Computed values

With DFT-r2SCAN, we obtain for the (101) facet of monoclinic La₂BaO₄ in P2₁/m a γ_surf of 0.50 J m⁻².
With r2SCAN+rVV10, we obtain for hexagonal Hf₆Be₅CsAsTe₆ in P-62m a V/N of 25.8 Å³ per atom.
Calculations on tetragonal SnZn₂Se₄ in I-4 with r2SCAN+rVV10 yield a V/N of 25.1 Å³ per atom.
Calculations on tetragonal CuVSi in P4/nmm with DFT (LDA) yield a V/N of 12.1 Å³ per atom.
Calculations on the (001) facet of tetragonal Pd₂MgNa₂ in I4/mmm with DFT-r2SCAN yield a γ_surf of 0.21 J m⁻².
Calculations on the (401) facet of monoclinic Cu₂O in C2/m with r2SCAN+U+rVV10 yield an ionization potential of 6.03 eV. Experiment gives Cu2O (Pn-3m) an ionisation energy of 5.15 eV (photoemission threshold).
With DD-r2SCANH with spin-orbit coupling, we obtain for monoclinic MoHfNa₂O₆ in P2₁/c a bandgap difference (lowest direct − fundamental, DD-r2SCANH) of 0.02 eV.
With DFT-HSE06, we obtain for SiO2 in Cmc21 a computed minimum vertical gap between the valence and conduction bands of 7.64 eV. Experiment gives SiO2 (P42/mnm) an optical gap of 8.75 eV (single crystal, 290 K, optical absorption threshold).
Calculations on InSbS in P3m1 with r2SCAN+rVV10 yield a magnetization M of 0.00 μ_B/atom.
With DFT-HSE06, we obtain for Ba2PbHf2O7 in P4/nmm a computed VBM–CBM gap of 3.75 eV.
With DFT-r2SCAN, we obtain for rhombohedral Zn₃Ni₁₃Tm₆ in R-3m an enthalpy of formation of -0.39 eV per atom.
With r2SCAN+D3, we obtain for orthorhombic RhSr₆ in Pnma a V/N of 47.4 Å³ per atom.
With DFT-r2SCAN, we obtain for sulvanite NbCu₃Te₄ in P-43m (elements: metals) (remark: another defect is cheaper) a lowest antisite pair formation energy of 2.89 eV.
Calculations on monoclinic Nb₃Mg₂Pb₄SbO₂₀ in Cm with DFT-r2SCAN yield a magnetization M of 0.00 μ_B/atom.
With DFT-r2SCAN, we obtain for BiSc2SbO6 in R3 a density ρ of 5.87 g cm⁻³ and a cohesive energy per atom of 5.53 eV per atom.
With the study of doping limits (r2SCAN, against HSE06's band edges), we obtain for rhombohedral ordered Ge₀.₅Si₀.₅ in R-3m an n-type doping limit below the conduction band minimum of -0.67 eV and a p-type Fermi level limit above Ev of -1.68 eV.